Calculated properties

| Formula | Space group | System | experiment | Method | Remark | Bulk modulus B_0 [GPa] |
|---|---|---|---|---|---|---|
| 211 MAX phase AlCNb₂ | - | - | bulk modulus 165 GPa (polycrystal, ultrasonic speeds of sound) | HSE | - | 184 |
| monoclinic Ba₃Zn₂Pb₂Ge₂ (barium zinc lead germanide) | No. 8 | - | - | GGA-PBEsol | - | 40 |
| tetragonal MoTi₄N₅ (molybdenum titanium nitride) | No. 139 | lattice fixed to that of HfTi₄N₅ | - | SevenNet-0 (machine-learned potential) | - | 237 |
| hexagonal PrPtPdGa intermetallic | No. 186 | - | - | PET-OMat-S (machine-learned potential) | - | 95 |
| trigonal KCdInCl₆ (potassium cadmium indium chloride) | No. 149 | lattice fixed to that of RbCdInCl₆ | - | PET-MAD-S 1.6+D3(BJ) (machine-learned potential) | - | 14 |
| cubic FeGa intermetallic | No. 221 | - | - | rev-vdW-DF2 | - | 187 |
| cubic AuSnSb (gold tin antimonide) | No. 215 | - | - | GGA-PBEsol | - | 80 |
| cubic RhMgIn₃ intermetallic | No. 221 | - | - | GGA-PBEsol | - | 59 |
| cubic Sn₃P₄ (tin phosphide) | No. 215 | lattice fixed to that of Ge₃P₄ | - | GGA-PBEsol | - | 89 |
| hexagonal SrCoSb (strontium cobalt antimonide) | No. 194 | lattice fixed to that of SrPdSb | - | GGA-PBEsol | - | 38 |
| monoclinic Ca₂Y₃TiO₈ (calcium yttrium titanium oxide) | No. 8 | - | - | MACE-MPA-0 (machine-learned potential) | - | 123 |
| cubic NbRh₇ intermetallic | No. 225 | - | - | GFN1-xTB (tight binding) | - | 209 |
| monoclinic Sc₆ZrTiO₂ (scandium zirconium titanium oxide) | No. 8 | - | - | GGA-PBEsol | - | 92 |
| rhombohedral Be₃HgZn₃S₇ (beryllium mercury zinc sulfide) | No. 160 | - | - | PET-OMat-S (machine-learned potential) | - | 72 |
| LiTaPtZn | F-43m | - | - | HSE | - | 173 |
| hexagonal TiWInC (titanium tungsten indium carbide) | No. 186 | - | - | HSE | - | 177 |
| monoclinic IrCu₆ intermetallic | No. 12 | - | - | MACE-MPA-0 (machine-learned potential) | - | 154 |
| rhombohedral LaInS₂ (lanthanum indium sulfide) | No. 166 | - | - | PET-MAD-S 1.6 (machine-learned potential) | - | 46 |
| tetragonal BaPbO₂ (barium lead oxide) | No. 123 | - | - | MACE-MPA-0 (machine-learned potential) | - | 77 |
| Ga2Al2NP3 | P3m1 | - | - | GFN1-xTB (tight binding) | - | 73 |
| monoclinic BiGe₂Mg₂Sb₃ | No. 5 | - | - | PET-MAD-S 1.6 (machine-learned potential) | - | 40 |
| tetragonal FePt₃Cd₂ intermetallic | No. 123 | - | - | HSE | - | 163 |
| Ni4Au3 | I4/mmm | - | - | r²SCAN | doubtful | 174 |
| orthorhombic ZrTa₂Ti₃Sn₃ intermetallic | No. 38 | - | - | PET-MAD-S 1.6 (machine-learned potential) | - | 124 |